formula & symmetry & case & method & remark & result & measured \\
\hline
L10 NiFe & #123 & -1% biaxial strain in the (001) plane & GGA-PBEsol & - & atomic volume 10.7 A^3/atom & unstrained NiFe (P4/mmm): volume = 11.49 Å³/atom (diffraction) \\
Hg$_{3}$Cd$_{5}$Te$_{8}$ & #8 & - & PBE+D3 & doubtful: the gap is so narrow that the bands may be inverted & m$_{e}$* 0.02 m₀ & - \\
Ge$_{3}$SiO$_{8}$ & #148 & - & HSE & - & theoretical smallest valence-to-conduction band gap at the same k-point 3.563 eV & - \\
ZnHgSSe & #160 & at 1 GPa & SCAN & doubtful: the gap is so narrow that the bands may be crossed or inverted & theoretical smallest valence-to-conduction band gap at the same k-point 0.038 eV & - \\
tin monoxide (SnO) & #64 & started as Cmc21 & DFT-LDA & doubtful: it includes the strain energy of another functional's geometry & E − E(Cmce) -0.020 meV/atom & - \\
V4CN3 & Pm-3m & at 7.5 GPa & GGA-PBEsol & - & bulk modulus K 374 GPa & - \\
SnNiC & #216 & - & GGA-PBE & - & atomic volume 14.5 A^3/atom & - \\
AlGa$_{3}$N$_{4}$ & #215 & +1.6% biaxial strain in the (001) plane & RPBE & - & atomic volume 12.2 A^3/atom & - \\
FeY$_{2}$BaO$_{5}$ & #127 & - & PBE+U & - & maximum local spin moment 3.680 μB & - \\
Co2PtNi2 & R3m & +1.2% biaxial strain in the (0001) plane & PET-OMat-S (machine-learned potential) & - & atomic volume 12.3 A^3/atom & - \\
Pb$_{2}$SSe & #156 & on the lattice of Hg2SSe & GGA-PBE & - & wavenumber of the lowest-lying optical phonon at the Brillouin zone centre (negative if imaginary) -42.89 cm^-1 & - \\
Sn$_{2}$VMoS$_{8}$ & #12 & - & MACE-MPA-0 (machine-learned potential) & - & bulk modulus K 37 GPa & - \\
Ti3FeSi4 & R3 & - & PET-OMat-S (machine-learned potential) & - & atomic volume 14.2 A^3/atom & - \\
CuPt-ordered GaAlAs2 & R3m & - & GGA-PBE & - & cell parameter a 4.067 Å; length of lattice vector c 19.92 Å; theoretical density 4.303 g/cm3; mean distance to the closest neighbouring atom 2.487 Å & - \\
AlYLa$_{2}$O$_{6}$ & #148 & - & GGA-PBE & - & hole conductivity effective mass (directional harmonic mean) 1.443 m₀ & - \\
NiScAs & #216 & - & WC & - & hole conductivity effective mass (directional harmonic mean) 0.298 m₀ & - \\